Calculated properties

When rock salt KF is calculated with GW (G0W0@PBEsol), the computed band gap Eg is 9.87 eV. Experimentally, KF (Fm-3m) has a band gap of 10.7 eV (rocksalt).
We ran mBJ on MgAgAs-type LuPtSb and found that its computed band gap Eg is 0.25 eV.
When SrAg3 (space group Pm-3m, No. 221) is calculated with DFT-PBEsol, the computed band gap Eg is 0.00 eV.
When ScPO4 (space group I41/amd) (on the lattice of YPO4) is calculated with DFT-HSE06, the computed band gap Eg is 6.02 eV. In experiments on unstrained ScPO4 (I41/amd), the optical gap is 7.0 eV (single crystal, excitonic).